formula; space group; case; theory; remark; result; expt.
Li₂PtS₂; Cmc2₁, no. 36; -; rev-vdW-DF2; -; ΔE_f -0.95 eV per atom; -
CaMg₄Bi₂Te₂; P-3m1, no. 164; -; r2SCAN+rVV10; -; bulk modulus K 28 GPa; -
Mg2RhPt2; I4/mmm; (103) surface; DFT (PBEsol); -; γ_surf 1.66 J/m^2; -
HfZn16; Cmcm; -; DFT (r2SCAN); -; total magnetic moment per atom 0.00 μB/atom; -
InCrTeO₆ (0001); P-31c, no. 163; -; r2SCAN+U; with the H2O split; "ΔE_ads(H₂O) at a metal/metalloid cation site -1.93 eV; relative energy of adsorption ΔE_ad(H₂O) − ΔE_ad(NH₃) at a surface metal or metalloid ion -0.21 eV"; -
double perovskite Ca₂CoTaO₆; -; -; DFT (r2SCAN); -; total magnetic moment per atom 0.00 μB/atom; -
TiGeSi; Cmcm; (041) surface; DFT (r2SCAN); -; γ_surf 1.20 J/m^2; -
hcp iridium; P6₃/mmc, no. 194; -; DFT (r2SCAN); -; "shear modulus 151 GPa; modulus of elasticity in tension 400 GPa"; "Ir (Fm-3m): Young's modulus 528 GPa; Ir (fcc, Fm-3m): shear modulus 210 GPa"
SrAl₂Si₃S₁₀; P4/mcc, no. 124; -; DFT (r2SCAN); -; bulk modulus K 21 GPa; -
Ti₄Al₂Bi; Fmmm, no. 69; -; DFT (r2SCAN); -; "crystallographic density D_x 5.59 g/cm^3; energy relative to competing phases 156 meV per atom; cohesive energy 4.24 eV per atom; density of states at the Fermi energy 0.68 per eV per atom"; -
dinickel germanide (11-20); P6₃/mmc, no. 194; treated as non-magnetic; DFT (r2SCAN); -; work function Φ 4.94 eV; -
Tm₂TiO₅; C2/c, no. 15; -; hybrid DFT (HSE06); 4f levels left out; theoretical energy gap 6.05 eV; -
CaRh3Si2; Imma; -; DFT (r2SCAN); -; bulk modulus K 166 GPa; -
B5CN4; Pmma; -; DFT (r2SCAN); -; ΔE_f -0.99 eV per atom; -
W₄Mo₄Re₃Si₂₂; Cm, no. 8; -; DFT (r2SCAN); -; bulk modulus K 231 GPa; -
Ba₃FeW₂O₁₂; C2/c, no. 15; -; r2SCAN+U; -; volume per atom 16.4 Å³/atom; -
CaFe₄(AsO₄)₂(SO₄)₄; P1, no. 1; neutral O monovacancy, O-rich chemical potentials; r2SCAN+rVV10; -; E_f 2.06 eV; -
Li₄ZnGe₂Te₃S₄; C2, no. 5; -; hybrid DFT (HSE06); -; theoretical energy gap 2.26 eV; -
PbCdO₃·H₂O; Amm2, no. 38; -; DFT (r2SCAN); -; "crystallographic density D_x 6.79 g/cm^3; energy relative to competing phases 21 meV per atom; cohesive energy 3.56 eV per atom"; -
Mg₃₂Te₃₁; Pm-3m, no. 221; treated as non-magnetic; r2SCAN+rVV10; -; theoretical energy gap 0.00 eV; -
Cd₈GaP₁₅; P1, no. 1; -; r2SCANh; -; ΔE_f -0.16 eV per atom; -
Y₃TaN₄ (31-1); C2/m, no. 12; -; DFT (r2SCAN); on (31−1), N next to Y, H to N; r2SCAN dissociative adsorption energy of NH₃ (adjacent fragments) -0.85 eV; -
diyttrium carbide (10-14); R-3m, no. 166; -; DFT (PBEsol); -; work function Φ 2.84 eV; Y2C (R-3m): work function 2.9 eV (polycrystal, photoelectron spectroscopy)
Li₄CaGd₄Mg₃Si₄O₁₆F₈; P1, no. 1; -; an estimate of Ce³⁺'s light (r2SCAN+U ΔSCF and a learned potential's force constants); -; "estimated ΔE_Stokes(Ce³⁺) 0.37 eV; estimated FWHM of each of the two Ce³⁺ emission bands at room temperature 259 meV"; -
Sc2Pd6B; R-3m; (11-20) surface; DFT (r2SCAN); -; γ_surf 1.71 J/m^2; -
Zr2AuN; Cmcm; (010) surface; DFT (r2SCAN); on (010), O next to Zr, H to Au and Zr; "energy barrier for H₂O dissociation from the molecularly adsorbed state (r²SCAN) 0.48 eV; r2SCAN transition-state energy for H₂O dissociation -0.19 eV; r2SCAN dissociative adsorption energy of H₂O (adjacent fragments) -1.88 eV"; -
Hf₃TiN; C2/m, no. 12; -; DFT (r2SCAN); -; "crystallographic density D_x 11.26 g/cm^3; energy relative to competing phases 90 meV per atom; cohesive energy 6.49 eV per atom; density of states at the Fermi energy 0.96 per eV per atom"; -
Y₃BiO₃ (20-1); C2/m, no. 12; -; DFT (r2SCAN); -; γ_surf 1.00 J/m^2; -
Cu8OsSi3Se12; P1; (011) surface; DFT (r2SCAN); may be polar; γ_surf 0.36 J/m^2; -
Cu₂HgSnSe₂S₂ (111); C2, no. 5; -; DFT (r2SCAN); -; γ_surf 0.40 J/m^2; -
Cs₃Y₂I₉; R-3c, no. 167; -; DFT (r2SCAN); -; volume per atom 47.5 Å³/atom; Cs3Y2I9 (P63/mmc): volume 46.51 Å³/atom (diffraction)
Sr5Bi2Te2; Cmcm; -; r2SCAN+rVV10; -; "shear modulus 15 GPa; modulus of elasticity in tension 39 GPa"; -